DFT results

At the HSE06 hybrid DFT level, Cs2RbBiTe3 (Pnma) shows a calculated band gap of 1.74 eV. According to rev-vdW-DF2, In2Sn2Sb3 (R-3m) has a density of 6.76 g/cm³, an energy above competing phases of 25 meV/atom and a states at Fermi level of 0.47 per eV per atom. According to r²SCAN0, Rb4Re2O9 (P2_1) has a calculated band gap of 5.05 eV. At the r2SCAN meta-GGA level, NbMoN2 (P-6m2) (spin-orbit: if heavy) shows a phonon-limited resistivity at 300 K along the best direction in r2SCAN, with any correction for spin-orbit coupling of 26.07 μΩ cm, a ratio of the highest to the lowest resistivity by direction in r2SCAN, with any correction for spin-orbit coupling of 1.39, a phonon-limited resistivity at 77 K by Ziman's formula of 3.04 μΩ cm, a rise of the phonon-limited resistivity with temperature at 300 K in r2SCAN, with any correction for spin-orbit coupling of 0.424 % per K, a Drude lifetime of the electrons at 300 K in r2SCAN, with any correction for spin-orbit coupling of 5.3 fs and a plasma energy in r2SCAN, with any correction for spin-orbit coupling of 5.39 eV. At the HSE06+D3 level, CdZnTeSe (R3m) shows a net magnetic moment of 0.00 μB/atom. According to HSE06 hybrid DFT, BiGaSb2O8 (C2/c) (temperature: 300) has a lattice thermal conductivity along c at 300 K by the Boltzmann equation in HSE06 of 7.89 W/(m K). According to r2SCAN meta-GGA, RaPbDyTaO6 (P2_1/c) has a bulk modulus of 130 GPa. At the r²SCAN+rVV10 level, InSb3S6 (C2/m) shows a formation energy of -0.36 eV/atom. According to r2SCAN meta-GGA, Rh2H (R-3m) has a density of 11.41 g/cm³, an energy above competing phases of 77 meV/atom, a cohesive energy of 4.33 eV/atom and a states at Fermi level of 1.05 per eV per atom. According to r2SCAN meta-GGA, double perovskite Sr2CdTeO6 has a net magnetic moment of 0.00 μB/atom. At the r²SCAN+rVV10 level, the (001) facet of LiMoOCl2F3 (C2/m) shows a surface energy of 0.08 J/m2. According to r²SCAN+rVV10, SrAgP (P6_3/mmc) has a volume of 22.9 Å³/atom. In experiments on it, the volume is 23.09 Å³/atom (diffraction).